DFT results

r2SCAN+rVV10 gives LiMnPO4 [Pnma] (remark: in its own antiferromagnetic order) a net magnetic moment μ of 0.00 μ_B/atom.

RPBE gives CsCl-type RhGd a net magnetic moment μ of 3.51 μ_B/atom. Experiment gives RhGd (phase not stated) a saturation moment per atom of 3.3 μB (4.2 K).

OFR2 predicts that RhCeAs [Pnma] has a net magnetic moment μ of 0.00 μ_B/atom.

HSE06 gives A-type cerium sesquioxide (remark: in its own antiferromagnetic order) a net magnetic moment μ of 0.00 μ_B/atom.

HSE06 gives D019 Mn₃Ge a net magnetic moment μ of 1.06 μ_B/atom. Experimentally, Mn3Ge (D0_22, I4/mmm) has a saturation moment per atom of 0.23 μB (298 K, composition Mn3.4Ge).

revPBE+D3 predicts that chalcocyanite (copper(II) sulfate) (remark: in its own antiferromagnetic order) has a net magnetic moment μ of 0.00 μ_B/atom.

r2SCAN+D4 gives VLaI₅O₁₆ [P2₁/c] a net magnetic moment μ of 0.04 μ_B/atom.

revPBE+D3 gives EuB6 [Pm-3m] a net magnetic moment μ of 0.97 μ_B/atom. Experimentally, it has a net moment of 1 μB/atom.

optB88-vdW predicts that MnPd [Pm-3m] (remark: in its own antiferromagnetic order) has a net magnetic moment μ of 0.00 μ_B/atom.

PBE gives B2 CoTi a net magnetic moment μ of 0.44 μ_B/atom.

vdW-DF-cx predicts that uranium tetraboride [P4/mbm] has a net magnetic moment μ of 0.00 μ_B/atom.

B3LYP gives VAu2 [Cmcm] (remark: in its own antiferromagnetic order) a net magnetic moment μ of 0.00 μ_B/atom.